Calculated properties

compound	space group	method	result	measured
cobalt monophosphide	Cmc21, orthorhombic	r2SCAN meta-GGA	unscreened Drude plasma energy 1.66 eV; lowest of the three principal unscreened plasma energies 1.28 eV; energy of the lowest-lying plasmon 22.36 eV; total solar absorptance of an opaque surface 49 %; luminous transmittance of a 10 nm thick film 21 %; spectral extent of optical hyperbolicity 0.00 eV	-
Ca2Zn3Al5 intermetallic	Ibam, orthorhombic	r2SCAN meta-GGA	unscreened Drude plasma energy 4.79 eV; lowest of the three principal unscreened plasma energies 3.68 eV; energy of the lowest-lying plasmon 13.16 eV; total solar absorptance of an opaque surface 41 %; luminous transmittance of a 10 nm thick film 19 %; spectral extent of optical hyperbolicity 0.00 eV	-
TiSe2	R-3m	r2SCAN+rVV10	unscreened Drude plasma energy 1.59 eV; lowest of the three principal unscreened plasma energies 0.45 eV; energy of the lowest-lying plasmon 6.86 eV; threshold photon energy ħω_ib for interband absorption 0.42 eV; plasmonic figure of merit −ε′/ε″ at 633 nm 0.20; total solar absorptance of an opaque surface 60 %	TiSe2 (P-3m1): plasma energy = 0.992 eV (single crystal, in the basal plane, 300 K, Drude-Lorentz fit to infrared reflectance)
vanadium chromium phosphide VCrP2	P-3m1, trigonal	r2SCAN meta-GGA	unscreened Drude plasma energy 1.73 eV; energy of the lowest-lying plasmon 20.89 eV; total solar absorptance of an opaque surface 48 %; luminous transmittance of a 10 nm thick film 29 %; interband ε_2 averaged over 800–2500 nm 38	-
lanthanum cobalt silicide LaCoSi2	R-3m, rhombohedral	r2SCAN meta-GGA	unscreened Drude plasma energy 3.35 eV; lowest of the three principal unscreened plasma energies 2.20 eV; energy of the lowest-lying plasmon 15.16 eV; total solar absorptance of an opaque surface 51 %; luminous transmittance of a 10 nm thick film 30 %; spectral extent of optical hyperbolicity 0.00 eV	-
CaAg2Au4Ga intermetallic	R-3m, rhombohedral	r2SCAN meta-GGA	unscreened Drude plasma energy 5.83 eV; lowest of the three principal unscreened plasma energies 4.76 eV; energy of the lowest-lying plasmon 11.30 eV; plasmonic figure of merit −ε′/ε″ at 633 nm 0.87; total solar absorptance of an opaque surface 26 %; luminous transmittance of a 10 nm thick film 23 %	-
yttrium nickel arsenide Y3Ni7As4	C2/m, monoclinic	r2SCAN meta-GGA	unscreened Drude plasma energy 2.50 eV; lowest of the three principal unscreened plasma energies 2.15 eV; energy of the lowest-lying plasmon 17.21 eV; total solar absorptance of an opaque surface 50 %; luminous transmittance of a 10 nm thick film 28 %; spectral extent of optical hyperbolicity 0.00 eV	-
YNiCu4 intermetallic	P-6m2, hexagonal	r2SCAN meta-GGA	unscreened Drude plasma energy 4.74 eV; lowest of the three principal unscreened plasma energies 4.00 eV; energy of the lowest-lying plasmon 12.60 eV; plasmonic figure of merit −ε′/ε″ at 633 nm 0.41; total solar absorptance of an opaque surface 31 %; luminous transmittance of a 10 nm thick film 27 %	-
SrHfZn4 intermetallic	P6/mmm, hexagonal	r2SCAN meta-GGA	unscreened Drude plasma energy 3.89 eV; lowest of the three principal unscreened plasma energies 2.10 eV; energy of the lowest-lying plasmon 12.13 eV; total solar absorptance of an opaque surface 45 %; luminous transmittance of a 10 nm thick film 24 %; spectral extent of optical hyperbolicity 0.05 eV	-
HfTa14Nb intermetallic	Cmmm, orthorhombic	r2SCAN meta-GGA	unscreened Drude plasma energy 6.55 eV; lowest of the three principal unscreened plasma energies 6.04 eV; energy of the lowest-lying plasmon 21.47 eV; plasmonic figure of merit −ε′/ε″ at 633 nm 0.92; total solar absorptance of an opaque surface 31 %; luminous transmittance of a 10 nm thick film 47 %	-
bismuth manganese selenide BiMnSe2	R-3m, rhombohedral	r2SCAN+rVV10	unscreened Drude plasma energy 4.94 eV; lowest of the three principal unscreened plasma energies 3.53 eV; energy of the lowest-lying plasmon 17.88 eV; total solar absorptance of an opaque surface 42 %; luminous transmittance of a 10 nm thick film 35 %; spectral extent of optical hyperbolicity 0.00 eV	-
Ca6Ir2Ag intermetallic	Immm, orthorhombic	r2SCAN meta-GGA	unscreened Drude plasma energy 2.30 eV; lowest of the three principal unscreened plasma energies 2.17 eV; energy of the lowest-lying plasmon 10.11 eV; plasmonic figure of merit −ε′/ε″ at 633 nm 0.39; total solar absorptance of an opaque surface 43 %; luminous transmittance of a 10 nm thick film 38 %	-
ScHfZrAl intermetallic	Pmmm, orthorhombic	r2SCAN meta-GGA	unscreened Drude plasma energy 3.35 eV; lowest of the three principal unscreened plasma energies 3.23 eV; energy of the lowest-lying plasmon 14.91 eV; plasmonic figure of merit −ε′/ε″ at 633 nm 0.37; total solar absorptance of an opaque surface 38 %; luminous transmittance of a 10 nm thick film 23 %	-
lithium lutetium copper arsenide LiLuCu2As2	P-3m1, trigonal	r2SCAN meta-GGA	unscreened Drude plasma energy 1.51 eV; energy of the lowest-lying plasmon 16.89 eV; total solar absorptance of an opaque surface 54 %; luminous transmittance of a 10 nm thick film 27 %; spectral extent of optical hyperbolicity 0.00 eV; interband ε_2 averaged over 800–2500 nm 10	-
Hf3ZrAs4	P3m1	r2SCAN meta-GGA	unscreened Drude plasma energy 3.05 eV; lowest of the three principal unscreened plasma energies 2.30 eV; energy of the lowest-lying plasmon 19.12 eV; plasmonic figure of merit −ε′/ε″ at 633 nm 0.15; total solar absorptance of an opaque surface 45 %; luminous transmittance of a 10 nm thick film 32 %	-
lithium praseodymium germanide Li8Pr7Ge10	Cmmm, orthorhombic	r2SCAN meta-GGA	unscreened Drude plasma energy 1.93 eV; lowest of the three principal unscreened plasma energies 1.15 eV; energy of the lowest-lying plasmon 14.18 eV; total solar absorptance of an opaque surface 53 %; luminous transmittance of a 10 nm thick film 26 %; spectral extent of optical hyperbolicity 0.00 eV	-